Simulation summary

- NbCo2Cu (P4/mmm, tetragonal): MACE-MPA-0 (machine-learned potential) volume 13.0 Å³ per atom
- CsCl-type cesium bromide: LAK volume 40.4 Å³ per atom
- fluorite-type cobalt disilicide (Fm-3m, cubic), 15 GPa: MACE-MPA-0 (machine-learned potential) volume 12.1 Å³ per atom [expt.: CoSi2 (Fm-3m) at ambient pressure: volume 12.87 Å³/atom (diffraction)]
- cubic perovskite cesium calcium fluoride (Pm-3m, cubic): MS2 volume 18.7 Å³ per atom
- B2 MgRh: GGA-PBEsol volume 14.7 Å³ per atom [expt.: volume 14.88 Å³/atom (diffraction)]
- titanium orthosilicate (I-4m2, tetragonal): PBEsol+U volume 10.1 Å³ per atom
- rocksalt strontium telluride, 1 GPa: r²SCAN volume 36.7 Å³ per atom
- inverse perovskite potassium auride oxide, 3 GPa: GGA-PBEsol volume 25.3 Å³ per atom [expt.: K3AuO (Pm-3m) at ambient pressure: volume 28.78 Å³/atom (diffraction)]
- CaBe2P2 (P-3m1): r²SCAN volume 16.1 Å³ per atom
- In2GaAs3 (P-3m1, trigonal): LDA volume 21.2 Å³ per atom
- β-CuPd: PET-OMat-S (machine-learned potential) volume 13.6 Å³ per atom [expt.: volume 13.34 Å³/atom (diffraction)]
- CsAu (Pm-3m): GGA-PBEsol volume 36.2 Å³ per atom [expt.: volume 38.71 Å³/atom (diffraction)]
- boron nitride (F-43m, cubic): r²SCAN volume 5.9 Å³ per atom [expt.: volume 5.91 Å³/atom (diffraction)]
- CsCl-type ruthenium aluminide, (001) biaxial strain, ε = -3%: PET-OMAD-S (machine-learned potential) volume 12.8 Å³ per atom [expt.: unstrained RuAl (Pm-3m): volume 13.39 Å³/atom (diffraction)]
- Ca3BN3 (P4/mmm, tetragonal): MS2 volume 14.7 Å³ per atom [expt.: volume 14.78 Å³/atom (diffraction)]
- CdGeO3 ilmenite (R-3): AM05 volume 11.6 Å³ per atom [expt.: CdGeO3 (C2/c): volume 12.98 Å³/atom (diffraction)]